{"compound": "ordered Ga0.5Al1.5O3", "space_group": "R3", "system": "+1.5% biaxial strain in the (11-20) plane", "method": "PBEsol+D3", "calculated bandgap energy [eV]": 4.55, "measured": "Ga0.5Al1.5O3 (alloy, R-3c): band gap 7.88 eV (film, XPS energy-loss onset)"}
{"compound": "nickel monoaluminide", "space_group": "R-3m", "system": "+0.8% uniaxial strain along [1-100]", "method": "PBE", "calculated bandgap energy [eV]": 0.00, "measured": "unstrained NiAl (CsCl structure, Pm-3m): band gap 0 eV (metallic, no gap)"}
{"compound": "ordered Cd0.5Hg0.5I2", "space_group": "P-4m2", "system": "-1.5% biaxial strain in the (001) plane", "method": "HSE06@PBE", "calculated bandgap energy [eV]": 2.41}
{"compound": "wurtzite copper(I) chloride", "system": "-2% uniaxial strain along [1-100]", "method": "GFN1-xTB (tight binding)", "calculated bandgap energy [eV]": 1.78, "measured": "unstrained CuCl (phase not stated): band gap 3.4 eV (4.2 K, direct)"}
{"compound": "tungsten diphosphide", "space_group": "Cmc21", "method": "BLYP", "calculated bandgap energy [eV]": 0.00, "measured": "band gap 0 eV (a metal, no gap)"}
{"compound": "AuAlTeSe", "space_group": "Pmm2", "system": "at 2 GPa", "method": "r2SCAN+D3(BJ)", "calculated bandgap energy [eV]": 0.00}
{"compound": "double perovskite strontium magnesium tungstate", "space_group": "I4/m", "method": "rSCAN", "calculated bandgap energy [eV]": 3.50, "measured": "optical gap 3.6 eV (at room temperature, from the onset of optical absorption)"}
{"compound": "Li3N", "space_group": "P6/mmm", "system": "+1% uniaxial strain along [0001]", "method": "GW (G₀W₀@PBEsol)", "remark": "doubtful: the differences between the cells may be largely numerical noise or rounding", "calculated bandgap energy [eV]": 1.81, "measured": "unstrained Li3N (P6/mmm): band gap 2.2 eV (300 K)"}
{"compound": "indium gallium aluminum antimonide In2GaAl2Sb5", "space_group": "Cm", "method": "LDA", "calculated bandgap energy [eV]": 0.00}
{"compound": "ZrSn3S4Se4", "space_group": "P3m1", "system": "+2.4% biaxial strain in the (0001) plane", "method": "PBE+D3(BJ)", "calculated bandgap energy [eV]": 0.38}
{"compound": "ordered PbS0.5Te0.5", "space_group": "C2/m", "method": "HSE06@PBE", "calculated bandgap energy [eV]": 1.61}
{"compound": "strontium zirconium titanium oxide Sr2ZrTiO6", "space_group": "P4mm", "method": "GW (G₀W₀@PBE)", "calculated bandgap energy [eV]": 3.75}
{"compound": "Mo-Fe-Sn compound Mo3Fe3Sn2", "space_group": "Amm2", "system": "+2.4% uniaxial strain along [001], other dimensions held", "method": "PBEsol", "calculated bandgap energy [eV]": 0.00}
{"compound": "niobium tantalum nitride Nb2TaN3", "space_group": "P-6m2", "method": "HSE06", "calculated bandgap energy [eV]": 0.00}
{"compound": "cadmium arsenide CdAs", "space_group": "P63/mmc", "method": "HSE06", "calculated bandgap energy [eV]": 0.00}
{"compound": "TaVO5", "space_group": "Pm", "system": "at 5 GPa", "method": "PBE", "calculated bandgap energy [eV]": 0.67}